Calculated properties

DFT-PBE predicts that SnSiGe2 [R3m, No. 160] (+0.8% uniaxial strain along [0001]) has a density of states within about 0.2 eV of the Fermi level of 0.062 states/eV per atom.

PET-OMat-S+D3(BJ) (machine-learned potential) gives Al4As3P [P-43m, No. 215] (remark: without LO-TO splitting) a top optical phonon of 404 cm-1.

HSEsol predicts that LaBiAl2O6 [P4_2/mcm, No. 132] (remark: doubtful: the step to a band edge, which was taken from another method's bands, may not hold here) has a calculated band gap of 4.19 eV.

vdW-DF-C09 predicts that 3C-aluminum nitride (+2% biaxial strain in the (111) plane, other dimensions held) has a lowest optical phonon at the zone centre (negative if imaginary) of 610.0 cm⁻¹.

DFT-PBE predicts that wurtzite zinc sulfide [P6_3mc, No. 186] has a volume of 20.2 Å³/atom. In experiments on it, the volume is 19.81 Å³/atom (diffraction).

PET-OMat-S (machine-learned potential) gives FePtGeSi [P2_1, No. 4] an energy of formation of -0.28 eV/atom.

r2SCAN+D3(BJ)-ATM gives K3TaO8 [I-42m, No. 121] (-0.75% biaxial strain in the (001) plane) a calculated smallest direct gap of 4.141 eV.

DFT-PBEsol gives HfZr2Se6 [Immm] (remark: doubtful) a density of states within about 0.2 eV of the Fermi level of 0.393 states/eV per atom.

DFT-PBE predicts that A15 Ta3Si [Pm-3n] (+1.5% uniaxial strain along [110]) has a density of 14.00 g/cm³, a mean distance to the nearest neighbour of 2.638 Å, a shortest distance from Ta to its first shell of neighbours of 2.556 Å, a longest distance from Ta to its first shell of neighbours of 3.178 Å and a mean transverse strain of -0.480 %. In the lab, unstrained Ta3Si (PTi3 type, P42/n) shows a density of 14.11 g/cm³.

DFT (LDA) gives CsMn2P2 [I4/mmm, No. 139] (spins alternating (001) planes) a density of states within about 0.4 eV of the Fermi level of 0.646 states/eV per atom and a largest spin moment on one atom of 1.989 μB. Measurements on CsMn2P2 (I4/mmm) find an ordered moment of 2.94 μB (for Mn, 3.5 K, neutron powder diffraction).

DFT-PBE gives GeSi5N8 [Pm, No. 6] a volume of 11.0 Å³/atom.

PET-MAD-S 1.6 (machine-learned potential) gives LaIrPb3 [I4mm, No. 107] a volume of 27.9 Å³/atom.